DFT results

DFT (PBEsol) run on SrRuCuSi2 (I-4m2) finished: mean atomic volume = 17.1 Å3/atom
r2SCAN meta-GGA run on tetragonal Mg₂SeTe (P4/mmm) finished: formation enthalpy = -1.16 eV atom⁻¹
r2SCAN meta-GGA run on cubic PtBiS (P2₁3) finished: mean atomic volume = 21.4 Å3/atom
mBEEF run on tetragonal YCuTl₅ (P4/mmm), at the lattice parameters of YCuIn₅ (remark: doubtful) finished: density of states within about 0.2 eV of the Fermi energy = 0.448 states/eV per atom
r2SCAN meta-GGA run on hexagonal YCu₂Al₃ (P6/mmm) finished: mean atomic volume = 16.4 Å3/atom
DFT (PBEsol) run on rhombohedral CsRb₂BiF₆ (R3) finished: mean atomic volume = 22.8 Å3/atom
PET-MAD-S 1.6 (machine-learned potential) run on rhombohedral BaSrTe₂ (R3m) finished: formation enthalpy = -2.06 eV atom⁻¹
DFT-LDA run on WAl (Pmma), on the lattice of WIr finished: calculated bandgap energy = 0.00 eV
r2SCAN meta-GGA run on tetragonal NbIr (P4/mmm), [100] axis strained uniaxially by -1.5% finished: density of states within about 0.2 eV of the Fermi energy = 0.780 states/eV per atom, average Fermi velocity = 6.454 10⁵ m/s, energy relative to the unstrained structure = 4.633 meV/atom, uniaxial tensile stress (negative in compression) = -6.075 GPa
RS-DDH run on orthorhombic Ba₂WO₅ (Pnma), [100] axis strained uniaxially by +3.6% finished: calculated bandgap energy = 5.04 eV [measured: unstrained Ba2WO5 (Pnma): band gap 3.9 eV (powder, UV-vis diffuse reflectance)]
MACE-MPA-0 (machine-learned potential) run on V5Pt (Cmmm) finished: Hill shear modulus = 68.71 GPa, Young's modulus (Voigt–Reuss–Hill average) = 186.3 GPa, isotropic Poisson ratio (VRH) = 0.356, longitudinal acoustic velocity (polycrystalline average) = 5.796 km s⁻¹, speed of sound (shear waves, polycrystal) = 2.744 km s⁻¹, θD from the mean sound velocity = 384.7 K
PET-MAD-S 1.6 (machine-learned potential) run on InGa3As3N (Pm), +2.4% uniaxial strain along [001] finished: frequency of the lowest Γ-point optical mode (negative values denote imaginary frequencies) = 61.66 cm-1
HSE06 hybrid DFT run on hexagonal ZrNi₆Si₄ (P6̄m2) finished: frequency of the lowest Γ-point optical mode (negative values denote imaginary frequencies) = 123.7 cm-1
r2SCAN+rVV10 run on α-germanium selenide (Pnma), (001) biaxial strain, ε = -1.5% finished: largest Se–ligand distance in the first coordination shell = 2.563 angstrom, ε⊥ (normal to the (001) plane) = 1.901 %
DFT (PBEsol) run on MgZn3Se2Te2 (P3m1), -3.6% biaxial strain in the (0001) plane finished: frequency of the lowest Γ-point optical mode (negative values denote imaginary frequencies) = 24.52 cm-1
DFT-LDA run on trigonal MgLaAgP₂ (P3m1) finished: formation enthalpy = -0.93 eV atom⁻¹
DFT (PBEsol) run on rhombohedral Sc₄GaN₅ (R3̄m) finished: calculated Eg (direct) = 1.274 eV
DFT-LDA run on cubic perovskite calcium stannate (Pm3̄m) finished: frequency of the lowest Γ-point optical mode (negative values denote imaginary frequencies) = -152.4 cm-1
DD-r2SCANH run on tetragonal Li₂BaS₂ (I4/mmm) finished: calculated bandgap energy = 3.53 eV
DFT (PBEsol) run on orthorhombic Sr₂PbGeO₄ (Pmm2) (remark: doubtful) finished: harmonic average of the effective mass of holes over crystal directions = 2.333 m_0
HSE12 run on YGaCO (R-3m) finished: calculated Eg (direct) = 2.914 eV, harmonic average of the effective mass of holes over crystal directions = 0.295 m_0, Hill shear modulus = 107.6 GPa, Young's modulus (Voigt–Reuss–Hill average) = 264.7 GPa, elastic stiffness c11 = 326.9 GPa, elastic stiffness c12 = 78.56 GPa
HSE12+SOC run on rhombohedral BaSrCuZn (R3m) (remark: doubtful) finished: average Fermi velocity = 5.081 10⁵ m/s
PET-OMat-S (machine-learned potential) run on tetragonal Hf₂Sn (I4/mcm) finished: formation enthalpy = -0.29 eV atom⁻¹
DFT (PBEsol) run on monoclinic HgAlTlSnBr₄ (Cm) finished: average bond length from Tl to its 8 closest atoms = 3.329 angstrom, average bond length from Al to its 8 closest atoms = 3.222 angstrom